Simulation summary

1. zinc-blende GaP (F-43m), (110) surface, 9.6 Å film: DFT (LDA) calculated lowest direct band-gap energy E_dir 1.571 eV; vs experimental value: bulk GaP (F-43m): smallest direct gap 2.77 eV (E0 transition)
2. PbSnTe2 (P4/mmm), (110) surface, 9.6 Å film: DFT-HSE06 calculated lowest direct band-gap energy E_dir 0.737 eV
3. Pb2P2S7 (001) (C2, #5), 7.3 Å thick layer: HSE06@PBE calculated lowest direct band-gap energy E_dir 3.168 eV
4. SnHfO4 (100) (Cmmm, #65), 6.7 Å thick layer: HSE06@PBE calculated lowest direct band-gap energy E_dir 3.496 eV
5. w-boron nitride (10-10) (P63mc, #186), 15.5 Å thick layer: DFT-PBE calculated lowest direct band-gap energy E_dir 4.659 eV; vs experimental value: BN (hexagonal (layered), P63/mmc): smallest direct gap 6.42 eV (film, 300 K, photocurrent excitation spectroscopy)
6. rhombohedral cesium germanium chloride (11-20) (R3m, #160), 3.9 Å thick layer: HSE06@PBE calculated lowest direct band-gap energy E_dir 4.347 eV
7. CdI2 (R3m), sheet, 3 layers: HSE06+D3(BJ) calculated lowest direct band-gap energy E_dir 3.447 eV; vs experimental value: CdI2 (P63mc): smallest direct gap 3.8 eV (at an unstated temperature, by optical reflectivity, on a single crystal)
8. magnesium telluride (110) (F-43m, #216), 6.9 Å thick layer: HSE06@PBE calculated lowest direct band-gap energy E_dir 3.126 eV; vs experimental value: bulk MgTe (F-43m): band gap 3.6 eV
9. alpha-cristobalite-like carbon dioxide (100) (P41212, #92), 4.0 Å thick layer: HSE06@PBE calculated lowest direct band-gap energy E_dir 6.922 eV
10. LiBaTeF (100) (P4/nmm, #129), 6.7 Å thick layer: DFT-PBEsol calculated lowest direct band-gap energy E_dir 1.646 eV
11. Si (C2/m): HSE06@PBE calculated lowest direct band-gap energy E_dir 1.067 eV; vs experimental value: Si (Fd-3m): smallest direct gap 3.4 eV (300 K)
12. CdZnS2 (R3m), (11-20) surface, 3.9 Å film: DFT (LDA) calculated lowest direct band-gap energy E_dir 2.460 eV
13. 1T-tin diselenide (P-3m1, #164), 2D sheet, 2L: HSEsol calculated lowest direct band-gap energy E_dir 1.536 eV; vs experimental value: bulk SnSe2 (CdI2 type, P-3m1): smallest direct gap 1.62 eV (single crystal, 300 K, forbidden direct transitions, optical absorption edge)
14. trigonal lithium niobate: DFT-PBE calculated lowest direct band-gap energy E_dir 3.559 eV; vs experimental value: smallest direct gap 4.3 eV (single crystal, 298 K, direct transition)
15. ZrGeTe4 (Cmc21), (110) surface, 3.8 Å film: HSE06@PBE calculated lowest direct band-gap energy E_dir 2.103 eV
16. zincblende cadmium selenide (F-43m, #216): HSE06@PBE calculated lowest direct band-gap energy E_dir 1.252 eV; vs experimental value: band gap 1.7 eV (sphalerite, 300 K, direct)